CrB-type NbB in Cmcm, +3% shear strain between [001] and [010]
functional: PBEsol
density of states within about 0.2 eV of the Fermi level: 0.237 states/eV per atom
mean Fermi velocity: 5.980 10⁵ m/s
energy relative to the unstrained cell: 6.380 meV/atom
shear stress: 6.034 GPa

PbSnO3 in R-3, no. 148, on the lattice of CdSnO3
functional: HSEsol+SOC
computed smallest direct gap: 3.336 eV
experiment: unstrained PbSnO3 (Fd-3m): band gap = 2.8 eV (powder, UV-vis diffuse reflectance)

Sr2PdAg in R3m, no. 160
functional: vdW-DF-cx
density of states within about 0.2 eV of the Fermi level: 0.611 states/eV per atom
mean Fermi velocity: 4.806 10⁵ m/s

CsRbMg3SiAs4 in P2, no. 3
functional: PET-OMat-S (machine-learned potential)
formation energy: -0.55 eV per atom

BaRh2Sb in R-3m, no. 166
functional: HSE06
density of states within about 0.2 eV of the Fermi level: 0.293 states/eV per atom
mean Fermi velocity: 5.363 10⁵ m/s
shear modulus (Hill average): 28.90 GPa
Young's modulus (Hill average): 76.68 GPa
elastic constant C11: 172.1 GPa
elastic constant C12: 69.55 GPa

LiLa2AgO2Se2 in P-4m2, no. 115
functional: PBEsol
remark: doubtful: two programs disagree under PBEsol
birefringence (extraordinary less ordinary index): -0.091

CdSnP2 chalcopyrite, +2.25% shear strain between [001] and [100]
functional: rSCAN
computed smallest direct gap: 0.734 eV
experiment: unstrained CdSnP2 (chalcopyrite, I-42d): band gap = 1.17 eV (direct, lowest interband transition A)

CaPdSn in P4/nmm, no. 129
functional: LDA
formation energy: -0.78 eV per atom

ordered In0.5Al1.5NAs in P3m1, no. 156
functional: r2SCAN
density of states within about 0.2 eV of the Fermi level: 0.053 states/eV per atom

Mn2FeSi in F-43m, no. 216, on the lattice of Mn2FeGe
functional: PBEsol+DMFT
largest lasting moment of a d shell in the paramagnet: 2.936 μB
largest instantaneous moment of a d shell: 3.233 μB

D019 Ti3Sn in P63/mmc
functional: PBEsol
formation energy: -0.36 eV per atom

CaRhCoP2 in I-4m2, no. 119
functional: r2SCAN
volume: 15.0 Å³ per atom

ordered LiBa0.5Sr0.5P in Imm2, no. 44
functional: LDA
hole mass (harmonic mean over directions): 0.237 m_e
shear modulus (Hill average): 35.76 GPa
Young's modulus (Hill average): 86.15 GPa
highest zone-centre vibration of the computed cell: 431.2 cm⁻¹
energy of mixing from LiBaP and LiSrP in the P63/mmc structure: 11.84 meV/atom
Poisson's ratio (Hill average): 0.205

Mg5ZnO6 in R32, no. 155, -0.5% biaxial strain in the (0001) plane
functional: PET-OMat-S (machine-learned potential)
mean lattice thermal conductivity at 300 K: 20.19 W/(m K)
lattice thermal conductivity across the c axis at 300 K: 14.81 W/(m K)
lattice thermal conductivity along the c axis at 300 K: 30.95 W/(m K)
mean lattice thermal conductivity at 300 K with a single isotope of each element: 20.79 W/(m K)

Hf4In2CO in P-3m1
functional: HSE06
formation energy: -1.00 eV per atom

ordered BeTe0.75Se0.25 in Amm2, no. 38, +1% biaxial strain in the (010) plane
functional: r2SCAN
remark: without LO-TO splitting
highest zone-center phonon: 514 cm⁻¹